Simulation summary

Crystal; Symmetry; System; Method; Result; lab value
Pb7Ti3O7I12; No. 147; -; DFT (r2SCAN); cell volume per atom 34.1 Å³/atom; -
Sr3AlSb3; No. 64; -; r²SCAN+rVV10; magnetization M 0.00 Bohr magnetons per atom; -
BaCaTe2; P63/mmc; -; the study of doping limits (r²SCAN+rVV10, against HSE06's band edges); "n-type pinning energy below the CBM -1.13 eV; p-type pinning level E_pin − E_VBM -0.62 eV"; -
In16Ga15Si2P31; Pm; -; HSEsol; magnetization M 0.00 Bohr magnetons per atom; -
LiMgAs; F-43m; Ge on As's site; the study of a defect (r²SCAN+rVV10, against HSE06's band edges, with one trapped carrier's self-interaction removed); defect formation energy E_f (E_F at midgap, most favorable chemical potentials) 0.70 eV; -
ZrNi4Zn; F-43m; -; DFT (r2SCAN); "crystal density 8.60 g/cm^3; energy relative to competing phases -21 meV/atom; atomization energy per atom 4.70 eV/atom; DOS at E_F 0.57 per eV per atom"; -
Zr3Ga2N2; No. 187; -; DFT (r2SCAN); magnetization M 0.00 Bohr magnetons per atom; -
CaV2O6; C2/m; -; DFT (r2SCAN); compression modulus 34 GPa; bulk modulus 49.1 GPa (powder, high-pressure synchrotron X-ray diffraction)